DFT results

| Compound | Space group | System | measured | Method | Remark | Result |
|---|---|---|---|---|---|---|
| zinc-blende cadmium selenide | #216 | - | CdSe (P63mc): volume 28.05 Å³/atom (diffraction) | PET-MAD-S 1.6 (machine-learned potential) | - | atomic volume 28.9 Å³ per atom |
| BaSrCoGe | #6 | (1,1) superlattice | - | DFT-r2SCAN | - | atomic volume 33.0 Å³ per atom |
| IrPtSi2 | P21/c | 2 + 2 superlattice | - | DFT-HSE06 | - | formation energy from the elements -0.90 eV/atom |
| LaYAg₂ | #225 | - | - | mBEEF | doubtful: it includes the strain energy of another functional's geometry | formation energy from the elements -0.38 eV/atom |